1. NaCl-type barium sulfide: r2SCAN+rVV10 cell volume per atom 33 Å3/atom; vs lab value: volume = 32.58 Å³/atom (diffraction)
2. ZrHg₃ (space group Pm3̄m, cubic): r2SCAN meta-GGA cell volume per atom 21 Å3/atom; vs lab value: volume = 20.79 Å³/atom (diffraction)
3. K8Li6Be6GeF30 (space group Pm-3): r2SCAN+rVV10 cell volume per atom 16 Å3/atom
4. Y₄BCF (space group R3̄m, rhombohedral): r2SCAN meta-GGA cell volume per atom 20 Å3/atom
5. KCN4 (space group C2/m): HSE06+D3 cell volume per atom 14 Å3/atom
6. CaCd2Br6 (space group P-31m): r2SCAN+rVV10 cell volume per atom 30 Å3/atom
7. BiScF₆ (space group R3̄, rhombohedral): r2SCAN meta-GGA cell volume per atom 18 Å3/atom
8. La₄Zn₃As₈ (space group P4̄2m, tetragonal): r2SCAN+rVV10 cell volume per atom 23 Å3/atom
9. Th₂PtSi₃ (space group Imm2, orthorhombic): r2SCAN meta-GGA cell volume per atom 21 Å3/atom
10. KLi2BN2 (space group I4/mmm): HSE06 hybrid DFT cell volume per atom 12 Å3/atom
11. CH₃O₂N (space group P1̄, triclinic): r2SCAN+D4 cell volume per atom 9 Å3/atom
12. Na3SnS3 (space group C2/m): r2SCAN+rVV10 cell volume per atom 26 Å3/atom